DFT results

crystal, symmetry, system, method, remark, result, experiment
ordered Sn₀.₅Ge₀.₅O₂, Cmmm, temperature: 300, Boltzmann equation in r2SCAN+rVV10, -, "BTE-calculated mean phonon thermal conductivity κph at 300 K using the r²SCAN functional 34.07 W/m·K; lowest directional κL at 300 K (r2SCAN+vdW) 26.7 W/m·K; κph anisotropy ratio (max/min, 300 K, r2SCAN-BTE) 1.47; mean phonon Γ/ω at 300 K (r2SCAN BTE) 1.00 %; coherence fraction κC/(κP + κC) at 300 K from r2SCAN BTE calculations 1.00 %", -
sulvanite-type copper tantalum selenide, -, temperature: 300, Boltzmann equation in r2SCAN, -, "BTE-calculated mean phonon thermal conductivity κph at 300 K using the r²SCAN functional 5.66 W/m·K; r2SCAN BTE phonon thermal conductivity κph in the direction of poorest heat conduction at 300 K 5.66 W/m·K; κph anisotropy ratio (max/min, 300 K, r2SCAN-BTE) 1.00; mean phonon Γ/ω at 300 K (r2SCAN BTE) 1.94 %; coherence fraction κC/(κP + κC) at 300 K from r2SCAN BTE calculations 1.65 %", -
delafossite AuAlO₂, R3̄m, temperature: 300, Boltzmann equation in r2SCAN, -, "BTE-calculated mean phonon thermal conductivity κph at 300 K using the r²SCAN functional 38.75 W/m·K; r2SCAN BTE phonon thermal conductivity κph in the direction of poorest heat conduction at 300 K 35.19 W/m·K; κph anisotropy ratio (max/min, 300 K, r2SCAN-BTE) 1.15; mean phonon Γ/ω at 300 K (r2SCAN BTE) 0.79 %; coherence fraction κC/(κP + κC) at 300 K from r2SCAN BTE calculations 0.39 %", -
CsBa₂GaTe₄, Pnma, temperature: 300, Boltzmann equation in r2SCAN+rVV10, -, "BTE-calculated mean phonon thermal conductivity κph at 300 K using the r²SCAN functional 0.29 W/m·K; r2SCAN BTE phonon thermal conductivity κph in the direction of poorest heat conduction at 300 K 0.27 W/m·K; κph anisotropy ratio (max/min, 300 K, r2SCAN-BTE) 1.22; mean relative phonon linewidth at 300 K (dispersion-corrected r2SCAN) 6.5 %; off-diagonal share of the phonon thermal conductivity at 300 K (r2SCAN including dispersion interactions) 55 %", -
Tl2CuCdScTe4, P3m1, temperature: 300, Boltzmann equation in r2SCAN, -, "BTE-calculated mean phonon thermal conductivity κph at 300 K using the r²SCAN functional 0.67 W/m·K; r2SCAN BTE phonon thermal conductivity κph in the direction of poorest heat conduction at 300 K 0.25 W/m·K; κph anisotropy ratio (max/min, 300 K, r2SCAN-BTE) 3.53; mean phonon Γ/ω at 300 K (r2SCAN BTE) 4.93 %; coherence fraction κC/(κP + κC) at 300 K from r2SCAN BTE calculations 15.21 %", -
tetragonal germanium(IV) oxide, -, temperature: 300, Boltzmann equation in r2SCAN+rVV10, -, "BTE-calculated mean phonon thermal conductivity κph at 300 K using the r²SCAN functional 49.58 W/m·K; lowest directional κL at 300 K (r2SCAN+vdW) 41.9 W/m·K; κph anisotropy ratio (max/min, 300 K, r2SCAN-BTE) 1.55; mean phonon Γ/ω at 300 K (r2SCAN BTE) 0.80 %; coherence fraction κC/(κP + κC) at 300 K from r2SCAN BTE calculations 1.00 %", "GeO2 (P42/mnm): thermal conductivity = 52.9 W/(m K) (film, 1100 nm, along c, 300 K, time-domain thermoreflectance)"
Te₅S, C2, temperature: 300, Boltzmann equation in r2SCAN+rVV10, relaxed again to a b axis 7% shorter than its try's, "BTE-calculated mean phonon thermal conductivity κph at 300 K using the r²SCAN functional 1.40 W/m·K; r2SCAN BTE phonon thermal conductivity κph in the direction of poorest heat conduction at 300 K 0.94 W/m·K; κph anisotropy ratio (max/min, 300 K, r2SCAN-BTE) 2.15; mean phonon Γ/ω at 300 K (r2SCAN BTE) 2.39 %; coherence fraction κC/(κP + κC) at 300 K from r2SCAN BTE calculations 4.70 %", -
Ge₃N₄ (trigermanium tetranitride), P4̄3m, temperature: 300, Boltzmann equation in r2SCAN, -, "BTE-calculated mean phonon thermal conductivity κph at 300 K using the r²SCAN functional 103.34 W/m·K; lowest directional κL at 300 K (r2SCAN) 103.3 W/m·K; κph anisotropy ratio (max/min, 300 K, r2SCAN-BTE) 1.00; mean phonon Γ/ω at 300 K (r2SCAN BTE) 0.31 %; coherence fraction κC/(κP + κC) at 300 K from r2SCAN BTE calculations 0.91 %", -
La6AgIn3Se14, P3, temperature: 300, Boltzmann equation in r2SCAN, -, "BTE-calculated mean phonon thermal conductivity κph at 300 K using the r²SCAN functional 0.55 W/m·K; r2SCAN BTE phonon thermal conductivity κph in the direction of poorest heat conduction at 300 K 0.51 W/m·K; κph anisotropy ratio (max/min, 300 K, r2SCAN-BTE) 1.19; r2SCAN average phonon linewidth-to-frequency ratio at 300 K 5.0 %; off-diagonal share of κ_lat at 300 K with the r2SCAN meta-GGA 40 %", -
CuAu-ordered Ga₀.₅Al₀.₅N, P4̄m2, "temperature: 300, grain: 20", Boltzmann equation in r2SCAN, -, "BTE-calculated mean phonon thermal conductivity κph at 300 K using the r²SCAN functional 145.14 W/m·K; r2SCAN BTE phonon thermal conductivity κph in the direction of poorest heat conduction at 300 K 118.59 W/m·K; κph anisotropy ratio (max/min, 300 K, r2SCAN-BTE) 1.34; mean phonon Γ/ω at 300 K (r2SCAN BTE) 0.33 %; coherence fraction κC/(κP + κC) at 300 K from r2SCAN BTE calculations 0.04 %; direction-averaged κL (r2SCAN, 300 K, 20 nm grains) 18.2 W/m·K", -
InAs (indium monoarsenide), R3m, "temperature: 300, grain: 50", Boltzmann equation in r2SCAN+rVV10, -, "BTE-calculated mean phonon thermal conductivity κph at 300 K using the r²SCAN functional 21.71 W/m·K; r2SCAN BTE phonon thermal conductivity κph in the direction of poorest heat conduction at 300 K 21.35 W/m·K; κph anisotropy ratio (max/min, 300 K, r2SCAN-BTE) 1.05; mean phonon Γ/ω at 300 K (r2SCAN BTE) 1.01 %; coherence fraction κC/(κP + κC) at 300 K from r2SCAN BTE calculations 0.96 %; average lattice thermal conductivity at 300 K for a grain size of 50 nm (r2SCAN+rVV10) 4.9 W/m·K", "InAs (zincblende, F-43m): thermal conductivity = 26 W/(m K) (298 K)"
NaMgAs, P4/nmm, temperature: 300, Boltzmann equation in r2SCAN+rVV10, -, "BTE-calculated mean phonon thermal conductivity κph at 300 K using the r²SCAN functional 2.69 W/m·K; r2SCAN BTE phonon thermal conductivity κph in the direction of poorest heat conduction at 300 K 1.71 W/m·K; κph anisotropy ratio (max/min, 300 K, r2SCAN-BTE) 1.85; mean phonon Γ/ω at 300 K (r2SCAN BTE) 4.94 %; coherence fraction κC/(κP + κC) at 300 K from r2SCAN BTE calculations 5.47 %", -